DFT results

crystal; space group; system; expt.; method; result
tetragonal ordered BeTe0.0625Se0.4375S0.5; #121; -; -; r2SCANh; mean atomic volume 16.0 Å3/atom
rhombohedral Ru4AlGe3; #146; (01-12) facet; -; r2SCAN; surface energy γ 2.12 J m-2
CuTi2S4; R-3m; -; -; r2SCAN; B0 97 GPa
CsSb2S4; P-1; -; optical gap = 2.05 eV (at an unstated temperature); HSE06; "theoretical direct gap Eg^dir 2.32 eV; theoretical band gap with SOC 1.92 eV"